{"compound": "ZrSiC2", "space_group": "P6_3mc, #186", "method": "PET-OMAD-S (machine-learned potential)", "GH [GPa]": 53.48, "E_Hill [GPa]": 144.2, "elastic constant C11 [GPa]": 266.2, "elastic constant C12 [GPa]": 82.21, "elastic constant C13 [GPa]": 117.0, "elastic constant C33 [GPa]": 255.5}
{"compound": "Cd2P3I", "space_group": "C2/c", "system": "(001) surface, 14.7 Å film", "method": "HSE03", "remark": "doubtful: a missing or small moment may come from starting with too little spin, or none", "theoretical E_gap [eV]": 0.00, "experimental value": "bulk Cd2P3I (C2/c): band gap 1.74 eV (powder)"}
{"compound": "ScInAlN3", "space_group": "Imm2", "method": "PBE", "lattice parameter along the a axis [Å]": 3.127, "b-axis length [Å]": 4.529, "unit-cell edge length c [Å]": 9.403, "crystallographic density Dx [g/cm³]": 5.706, "mean nearest-neighbor separation [Å]": 2.141, "average distance d_avg from In to the 6 nearest atoms [Å]": 2.296}
{"compound": "Ge3Si3N8", "space_group": "P-6", "method": "PBE", "theoretical widest gap in the density of states around EF [eV]": 3.445, "theoretical E_LUMO − E_HOMO [eV]": 3.445}
{"compound": "SnGaCu6", "space_group": "P-6m2, #187", "system": "point defect Ga_{Cu}× (site 1 of 2), 24-atom supercell", "method": "PBEsol", "density of states within about 0.4 eV of the Fermi energy [states/eV per atom]": 0.270}
{"compound": "Bi5SbTe9", "space_group": "Cm, #8", "method": "rVV10", "cell volume per atom [Å3/atom]": 35.8}
{"compound": "GaInTe2 (11-20)", "space_group": "R-3m, #166", "system": "4.3 Å thick layer", "method": "PBE", "theoretical E_gap [eV]": 0.61}
{"compound": "anti-CdCl2-type Y2C (11-20)", "system": "5.4 Å thick layer", "method": "r2SCAN", "density of states within about 0.2 eV of the Fermi energy [states/eV per atom]": 0.895}
{"compound": "Ga4TeSe3", "space_group": "P2/m, #10", "system": "2D form, thickness of 2 layers", "method": "HSE06@PBE", "electron affinity (EA) [eV]": 3.79}
{"compound": "In3ScN4", "space_group": "Pm-3m, #221", "method": "PW91", "remark": "doubtful: it includes the strain energy of another functional's geometry", "energy relative to the composition-weighted average of ScN and InN in their Fm-3m forms [meV atom⁻¹]": 56.58}
{"compound": "TiZrSi2 (010)", "space_group": "P2_1/m, #11", "system": "3.7 Å thick layer", "method": "LDA", "mean nearest-neighbor separation [Å]": 2.501, "separation of the film's two opposite outermost atomic planes [Å]": 2.065, "shortest interatomic distance [Å]": 2.364}
{"compound": "W4PS5Se2", "space_group": "Cm, #8", "system": "dopant pair: middle", "method": "GFN1-xTB (tight binding)", "energy change ΔE on forming the pair from isolated defects [eV]": -0.293}